Task: estimate the r²SCAN result for RhCaSi [P4/nmm, no. 129] (remark: metallic, and in good metals electrons carry most of the heat).
Answer: electronic thermal conductivity by Wiedemann Franz at 300 K 39 W/(m K), bulk over shear modulus 1.46, longitudinal sound speed 5.51 km/s, transverse sound speed 3.29 km/s, mean sound speed 3.64 km/s, Debye temperature 403 K and minimum lattice thermal conductivity 0.93 W/(m K)

Task: estimate the r²SCAN result for ZrMoSi [Pnma] (remark: metallic, and in good metals electrons carry most of the heat).
Answer: electronic thermal conductivity by Wiedemann Franz at 300 K 18 W/(m K), bulk over shear modulus 1.75, longitudinal sound speed 6.84 km/s, transverse sound speed 3.90 km/s, mean sound speed 4.33 km/s, Debye temperature 503 K and minimum lattice thermal conductivity 1.2 W/(m K)

Task: estimate the r²SCAN result for AlMoTi$_2$ [Fm-3m, no. 225] (remark: metallic, and in good metals electrons carry most of the heat).
Answer: electronic thermal conductivity by Wiedemann Franz at 300 K 21 W/(m K), bulk over shear modulus 2.99, longitudinal sound speed 6.32 km/s, transverse sound speed 3.04 km/s, mean sound speed 3.42 km/s, Debye temperature 405 K and minimum lattice thermal conductivity 1.1 W/(m K)

Q: What does r²SCAN give for SnInHf$_4$N$_2$ [P-6m2, no. 187] (remark: metallic, and in good metals electrons carry most of the heat)?
A: The electronic thermal conductivity by Wiedemann Franz at 300 K is 29 W/(m K), the bulk over shear modulus is 1.76, the longitudinal sound speed is 4.79 km/s, the transverse sound speed is 2.72 km/s, the mean sound speed is 3.03 km/s, the Debye temperature is 353 K and the minimum lattice thermal conductivity is 0.87 W/(m K).

Q: What does r²SCAN give for RhTa$_5$ [Cmmm, no. 65] (remark: metallic, and in good metals electrons carry most of the heat)?
A: The electronic thermal conductivity by Wiedemann Franz at 300 K is 42 W/(m K), the bulk over shear modulus is 3.02, the longitudinal sound speed is 4.43 km/s, the transverse sound speed is 2.12 km/s, the mean sound speed is 2.39 km/s, the Debye temperature is 276 K and the minimum lattice thermal conductivity is 0.73 W/(m K).

Q: What does r²SCAN give for AgIr$_2$Mg$_3$ [P4/mmm, no. 123] (remark: metallic, and in good metals electrons carry most of the heat)?
A: The electronic thermal conductivity by Wiedemann Franz at 300 K is 120 W/(m K), the bulk over shear modulus is 1.90, the longitudinal sound speed is 4.46 km/s, the transverse sound speed is 2.48 km/s, the mean sound speed is 2.76 km/s, the Debye temperature is 328 K and the minimum lattice thermal conductivity is 0.84 W/(m K).

Q: What does r²SCAN+rVV10 give for Ni$_2$TaTe$_2$ [Pnma, no. 62] (remark: metallic, and in good metals electrons carry most of the heat)?
A: The electronic thermal conductivity by Wiedemann Franz at 300 K (r2SCAN) is 12 W/(m K), the bulk over shear modulus is 1.92, the longitudinal sound speed is 3.14 km/s, the transverse sound speed is 1.74 km/s, the mean sound speed is 1.94 km/s, the Debye temperature is 213 K and the minimum lattice thermal conductivity is 0.50 W/(m K).

Task: estimate the r²SCAN result for Zr$_2$S [Pnnm, no. 58] (remark: metallic, and in good metals electrons carry most of the heat).
Answer: electronic thermal conductivity by Wiedemann Franz at 300 K (PBEsol) 6.1 W/(m K), bulk over shear modulus 1.94, longitudinal sound speed 6.01 km/s, transverse sound speed 3.32 km/s, mean sound speed 3.70 km/s, Debye temperature 415 K and minimum lattice thermal conductivity 1.0 W/(m K)

Task: estimate the r²SCAN result for Sc3In2Al [P4/mmm] (remark: metallic, and in good metals electrons carry most of the heat).
Answer: electronic thermal conductivity by Wiedemann Franz at 300 K (PBEsol) 25 W/(m K), bulk over shear modulus 1.64, longitudinal sound speed 5.17 km/s, transverse sound speed 3.00 km/s, mean sound speed 3.33 km/s, Debye temperature 358 K and minimum lattice thermal conductivity 0.81 W/(m K)

Q: What does r²SCAN give for SnTi$_4$GeC$_2$ [P-6m2, no. 187] (remark: metallic, and in good metals electrons carry most of the heat)?
A: The electronic thermal conductivity by Wiedemann Franz at 300 K is 36 W/(m K), the bulk over shear modulus is 1.44, the longitudinal sound speed is 7.08 km/s, the transverse sound speed is 4.25 km/s, the mean sound speed is 4.70 km/s, the Debye temperature is 580 K and the minimum lattice thermal conductivity is 1.5 W/(m K).

Q: What does r²SCAN give for Ga$_3$PtBa$_4$ [Pmm2, no. 25] (remark: metallic, and in good metals electrons carry most of the heat)?
A: The electronic thermal conductivity by Wiedemann Franz at 300 K is 3.4 W/(m K), the bulk over shear modulus is 2.82, the longitudinal sound speed is 2.65 km/s, the transverse sound speed is 1.30 km/s, the mean sound speed is 1.46 km/s, the Debye temperature is 135 K and the minimum lattice thermal conductivity is 0.28 W/(m K).

Q: What does r²SCAN give for Pd$_2$CaAs$_2$ [I4/mmm, no. 139] (remark: metallic, and in good metals electrons carry most of the heat)?
A: The electronic thermal conductivity by Wiedemann Franz at 300 K is 27 W/(m K), the bulk over shear modulus is 3.22, the longitudinal sound speed is 4.42 km/s, the transverse sound speed is 2.07 km/s, the mean sound speed is 2.33 km/s, the Debye temperature is 261 K and the minimum lattice thermal conductivity is 0.67 W/(m K).
When Pd2CaAs2 (I4/mmm) is measured, the Debye temperature is 276 K (ThCr2Si2-type, collapsed tetragonal, single crystal, calorimetric, low-temperature heat capacity).

Task: estimate the r²SCAN result for TiGe [Pnma, no. 62] (remark: metallic, and in good metals electrons carry most of the heat).
Answer: electronic thermal conductivity by Wiedemann Franz at 300 K 24 W/(m K), bulk over shear modulus 1.75, longitudinal sound speed 6.19 km/s, transverse sound speed 3.53 km/s, mean sound speed 3.92 km/s, Debye temperature 464 K and minimum lattice thermal conductivity 1.2 W/(m K)

Q: What does r²SCAN give for RhTa$_3$ [Pm-3n, no. 223] (remark: metallic, and in good metals electrons carry most of the heat)?
A: The electronic thermal conductivity by Wiedemann Franz at 300 K is 34 W/(m K), the bulk over shear modulus is 2.01, the longitudinal sound speed is 5.00 km/s, the transverse sound speed is 2.74 km/s, the mean sound speed is 3.05 km/s, the Debye temperature is 353 K and the minimum lattice thermal conductivity is 0.88 W/(m K).

Q: What does r²SCAN give for C14 MoBe2 [P63/mmc] (remark: metallic, and in good metals electrons carry most of the heat)?
A: The electronic thermal conductivity by Wiedemann Franz at 300 K is 30 W/(m K), the bulk over shear modulus is 1.26, the longitudinal sound speed is 8.33 km/s, the transverse sound speed is 5.17 km/s, the mean sound speed is 5.70 km/s, the Debye temperature is 778 K and the minimum lattice thermal conductivity is 2.2 W/(m K).

Q: What does r²SCAN give for Hf4C2AsTe [P-6m2] (remark: metallic, and in good metals electrons carry most of the heat)?
A: The electronic thermal conductivity by Wiedemann Franz at 300 K is 23 W/(m K), the bulk over shear modulus is 1.46, the longitudinal sound speed is 5.20 km/s, the transverse sound speed is 3.11 km/s, the mean sound speed is 3.44 km/s, the Debye temperature is 402 K and the minimum lattice thermal conductivity is 0.97 W/(m K).

Q: What does r²SCAN give for Zr2GaN [R-3m] (remark: metallic, and in good metals electrons carry most of the heat)?
A: The electronic thermal conductivity by Wiedemann Franz at 300 K (PBEsol) is 25 W/(m K), the bulk over shear modulus is 1.84, the longitudinal sound speed is 6.18 km/s, the transverse sound speed is 3.47 km/s, the mean sound speed is 3.86 km/s, the Debye temperature is 456 K and the minimum lattice thermal conductivity is 1.1 W/(m K).

Q: What does r²SCAN give for Co$_8$Mn [I4/mmm, no. 139] (remark: metallic, and in good metals electrons carry most of the heat)?
A: The electronic thermal conductivity by Wiedemann Franz at 300 K (PBEsol) is 90 W/(m K), the bulk over shear modulus is 2.40, the longitudinal sound speed is 5.90 km/s, the transverse sound speed is 3.05 km/s, the mean sound speed is 3.42 km/s, the Debye temperature is 455 K and the minimum lattice thermal conductivity is 1.3 W/(m K).

Q: What does r²SCAN give for Co$_2$BaGeP [I4mm, no. 107] (remark: metallic, and in good metals electrons carry most of the heat)?
A: The electronic thermal conductivity by Wiedemann Franz at 300 K is 34 W/(m K), the bulk over shear modulus is 1.59, the longitudinal sound speed is 4.97 km/s, the transverse sound speed is 2.91 km/s, the mean sound speed is 3.23 km/s, the Debye temperature is 363 K and the minimum lattice thermal conductivity is 0.86 W/(m K).

Task: estimate the r²SCAN result for Ru$_3$V$_2$Zr [P4/mmm, no. 123] (remark: metallic, and in good metals electrons carry most of the heat).
Answer: electronic thermal conductivity by Wiedemann Franz at 300 K 17 W/(m K), bulk over shear modulus 2.77, longitudinal sound speed 5.97 km/s, transverse sound speed 2.94 km/s, mean sound speed 3.31 km/s, Debye temperature 401 K and minimum lattice thermal conductivity 1.1 W/(m K)

Task: estimate the r²SCAN result for Zn$_3$Zr [P6$_3$/mmc, no. 194] (remark: metallic, and in good metals electrons carry most of the heat).
Answer: electronic thermal conductivity by Wiedemann Franz at 300 K 22 W/(m K), bulk over shear modulus 2.74, longitudinal sound speed 4.73 km/s, transverse sound speed 2.34 km/s, mean sound speed 2.63 km/s, Debye temperature 311 K and minimum lattice thermal conductivity 0.83 W/(m K)

Task: estimate the r²SCAN result for Hf$_2$CS MAX phase [P6$_3$/mmc, no. 194] (remark: metallic, and in good metals electrons carry most of the heat).
Answer: electronic thermal conductivity by Wiedemann Franz at 300 K 52 W/(m K), bulk over shear modulus 1.39, longitudinal sound speed 5.66 km/s, transverse sound speed 3.43 km/s, mean sound speed 3.79 km/s, Debye temperature 460 K and minimum lattice thermal conductivity 1.2 W/(m K)

Task: estimate the r²SCAN result for SnInCu [F-43m, no. 216] (remark: metallic, and in good metals electrons carry most of the heat).
Answer: electronic thermal conductivity by Wiedemann Franz at 300 K 92 W/(m K), bulk over shear modulus 2.69, longitudinal sound speed 3.75 km/s, transverse sound speed 1.87 km/s, mean sound speed 2.10 km/s, Debye temperature 226 K and minimum lattice thermal conductivity 0.54 W/(m K)

Q: What does r²SCAN give for LaCaSi$_2$ [Cmcm, no. 63] (remark: metallic, and in good metals electrons carry most of the heat)?
A: The electronic thermal conductivity by Wiedemann Franz at 300 K is 15 W/(m K), the bulk over shear modulus is 1.37, the longitudinal sound speed is 5.36 km/s, the transverse sound speed is 3.26 km/s, the mean sound speed is 3.60 km/s, the Debye temperature is 367 K and the minimum lattice thermal conductivity is 0.78 W/(m K).

Task: estimate the r²SCAN result for ordered Ta$_{0.5}$Nb$_{0.5}$Mo$_2$ [Cmmm, no. 65] (remark: metallic, and in good metals electrons carry most of the heat).
Answer: electronic thermal conductivity by Wiedemann Franz at 300 K 170 W/(m K), bulk over shear modulus 2.25, longitudinal sound speed 5.94 km/s, transverse sound speed 3.14 km/s, mean sound speed 3.51 km/s, Debye temperature 412 K and minimum lattice thermal conductivity 1.1 W/(m K)

Task: estimate the r²SCAN result for Pt$_4$La$_3$ [R-3, no. 148] (remark: metallic, and in good metals electrons carry most of the heat).
Answer: electronic thermal conductivity by Wiedemann Franz at 300 K 9.1 W/(m K), bulk over shear modulus 4.10, longitudinal sound speed 3.26 km/s, transverse sound speed 1.40 km/s, mean sound speed 1.58 km/s, Debye temperature 165 K and minimum lattice thermal conductivity 0.41 W/(m K)
Experiment gives Pt4La3 (R-3) a Debye temperature of 178 K (with under 20% LaPt₂ impurity, from the heat capacity, on a polycrystal).

Task: estimate the r²SCAN result for Ca2PdZn2 [Immm] (remark: metallic, and in good metals electrons carry most of the heat).
Answer: electronic thermal conductivity by Wiedemann Franz at 300 K 37 W/(m K), bulk over shear modulus 2.39, longitudinal sound speed 4.11 km/s, transverse sound speed 2.13 km/s, mean sound speed 2.38 km/s, Debye temperature 254 K and minimum lattice thermal conductivity 0.60 W/(m K)

Q: What does r²SCAN give for InTaPd$_2$ [P4/mmm, no. 123] (remark: metallic, and in good metals electrons carry most of the heat)?
A: The electronic thermal conductivity by Wiedemann Franz at 300 K (PBEsol) is 38 W/(m K), the bulk over shear modulus is 3.05, the longitudinal sound speed is 4.37 km/s, the transverse sound speed is 2.09 km/s, the mean sound speed is 2.35 km/s, the Debye temperature is 273 K and the minimum lattice thermal conductivity is 0.73 W/(m K).

Task: estimate the r²SCAN result for ScMgAu2 [Fm-3m] (remark: metallic, and in good metals electrons carry most of the heat).
Answer: electronic thermal conductivity by Wiedemann Franz at 300 K 58 W/(m K), bulk over shear modulus 2.77, longitudinal sound speed 3.88 km/s, transverse sound speed 1.91 km/s, mean sound speed 2.15 km/s, Debye temperature 243 K and minimum lattice thermal conductivity 0.62 W/(m K)

Task: estimate the r²SCAN result for Hf4InGaC2 [P-6m2] (remark: metallic, and in good metals electrons carry most of the heat).
Answer: electronic thermal conductivity by Wiedemann Franz at 300 K 46 W/(m K), bulk over shear modulus 1.37, longitudinal sound speed 5.02 km/s, transverse sound speed 3.05 km/s, mean sound speed 3.37 km/s, Debye temperature 391 K and minimum lattice thermal conductivity 0.94 W/(m K)

Q: What does r²SCAN give for PtPdCa$_2$ [P4/mmm, no. 123] (remark: metallic, and in good metals electrons carry most of the heat)?
A: The electronic thermal conductivity by Wiedemann Franz at 300 K (PBEsol) is 100 W/(m K), the bulk over shear modulus is 2.67, the longitudinal sound speed is 3.76 km/s, the transverse sound speed is 1.88 km/s, the mean sound speed is 2.11 km/s, the Debye temperature is 227 K and the minimum lattice thermal conductivity is 0.55 W/(m K).

Q: What does r²SCAN give for ordered ScTe$_{0.5}$S$_{0.5}$ [P6$_3$/mmc, no. 194] (remark: metallic, and in good metals electrons carry most of the heat)?
A: The electronic thermal conductivity by Wiedemann Franz at 300 K (PBEsol) is 26 W/(m K), the bulk over shear modulus is 1.69, the longitudinal sound speed is 5.61 km/s, the transverse sound speed is 3.22 km/s, the mean sound speed is 3.58 km/s, the Debye temperature is 386 K and the minimum lattice thermal conductivity is 0.88 W/(m K).